With HSE06@PBE, we obtain for Y4SiO8 [C2/m] (at 1.5 GPa) a calculated Eg^dir of 5.325 eV.
With PET-OMAD-S (machine-learned potential), we obtain for Ti3C2N [Immm] an E_form of -1.32 eV atom⁻¹.
With GGA-PBEsol, we obtain for KCo2S2 [I4/mmm] (remark: doubtful: it relaxed to a cell whose proportions differ from the given one's by over 8%) a D(E) averaged from about 0.2 eV below to about 0.2 eV above EF of 0.762 states/eV per atom, a spin polarization P close to the Fermi level of 39.31 % and a highest spin moment of any atom of 0.717 Bohr magnetons.
With GGA-PBEsol, we obtain for Ag2CdSSe3Sn [#8] a cell volume per atom of 26.3 Å³ per atom.
Calculations on Ba2GdSbO6 [Fm-3m] with SevenNet-l3i5 (machine-learned potential) yield an E_form of -2.65 eV atom⁻¹.
With mBEEF, we obtain for Ge2Nb3SiTi3 [#189] a reflectivity at 589 nm of 62.71 %, an index of refraction at 589 nm of 3.122, an extinction coefficient κ (λ = 589 nm) of 4.062, an index of refraction at 193 nm of 1.860 and an extinction coefficient κ (λ = 193 nm) of 2.382.
Calculations on Mo3Zr [#225] with r²SCAN yield a ρ of 9.348 g cm⁻³, an average nearest-neighbour interatomic distance of 2.796 Å, a unit-cell parameter a of 6.458 Å and an avg. NN distance at the Zr site (8 neighbors) of 2.796 Å.
Calculations on BaO2Zn [#152] with PET-MAD-S 1.6 (machine-learned potential) yield a cell volume per atom of 16.8 Å³ per atom. In experiments on BaO2Zn (P3121), the volume is 17.00 Å³/atom (diffraction).
Calculations on MoNb2Ti [#123] with LDA yield a calculated band gap Eg of 0.00 eV.
Calculations on zircon-type HfO4Si (biaxially strained by +0.5% in the (001) plane) with GGA-PBEsol yield an energy relative to the unstrained structure of 0.587 meV per atom and an average in-plane stress (tensile positive) of 1.995 GPa.
Calculations on NpAlGa [P6/mmm] (+2.4% biaxial strain in the (0001) plane) with GGA-PBEsol yield a calculated band gap Eg of 0.00 eV.
Calculations on CsRbK2Cl4 [P2/m] with GGA-PBEsol yield an aggregate shear-wave velocity VS of 1.786 km/s and a Debye temperature from elastic constants of 182.7 K.